At the HISS level, a film, in (110) orientation, of CaZnIn4 (~13 Å thick, indexed on the ordered crystal's axes) shows a calculated energy gap of 0.00 eV.

At the HISS level, the (100) surface plane of ScPd7Ga2 (I4/mmm) (slab thickness = 8.0 Å) shows a calculated energy gap of 0.00 eV.

According to hybrid DFT (HSE06), the (100) surface plane of trirutile NiSb2O6 (slab thickness = 4.7 Å) has a calculated energy gap of 2.77 eV. Experimentally, NiSb2O6 (tetragonal trirutile, P42/mnm) has a band gap of 3.2 eV (powder, nanostructure, UV-vis absorption).

According to hybrid DFT (HSE06), Ca2MgWN4 (Pmn21) has a calculated energy gap of 3.71 eV.

According to hybrid DFT (HSE06), tetragonal YNbO4 has a calculated energy gap of 5.58 eV. When YNbO4 (C2/c) is measured, the optical gap is 4.3 eV (luminescence excitation spectrum).

At the DFT (r2SCAN) level, the (110) surface plane of ordered GeS0.5Te0.5 (P21/m) (slab thickness = 13.1 Å) shows a calculated energy gap of 0.90 eV.

According to HSEsol, AgZn2AlSe4 (Pm) has a calculated energy gap of 1.01 eV.

According to hybrid DFT (HSE06), the (11-20) surface plane of Zr4SnC2Se (P-6m2) (slab thickness = 5.1 Å) has a calculated energy gap of 0.00 eV.

According to hybrid DFT (HSE06), a film, in (11-20) orientation, of ordered Hf0.75Ti0.25P (~7 Å thick, outermost P replaced by Sb) has a calculated energy gap of 0.00 eV.

According to DFT-PBEsol, the (001) surface plane of arsenopyrite-type RhSb2 (slab thickness = 6.0 Å) has a calculated energy gap of 0.00 eV.

According to SCAN, ordered Si0.5Ge0.5S (C2) has a calculated energy gap of 0.49 eV.

According to HSE12, rocksalt YSb (Fm-3m) has a calculated energy gap of 0.00 eV.

According to hybrid DFT (HSE06), a (11-20) film of V2IrC (about 7 Å thick (on the ordered crystal's own axes), with Cu for the outermost Ir) has a calculated energy gap of 0.00 eV.

At the hybrid DFT (HSE06) level, the (001) surface plane of Sr8MgIn2 (Immm) (slab thickness = 16.1 Å) shows a calculated energy gap of 0.00 eV.

According to hybrid DFT (HSE06), LaIrGe (P213) has a calculated energy gap of 0.00 eV. When LaIrGe (tI12 (LaPtSi), I41md) is measured, the band gap is 0 eV (a metal, no gap).

At the r2SCAN+rVV10 level, the (101) surface plane of Ti3WNi2 (P4/mmm) (slab thickness = 11.7 Å) shows a calculated energy gap of 0.00 eV.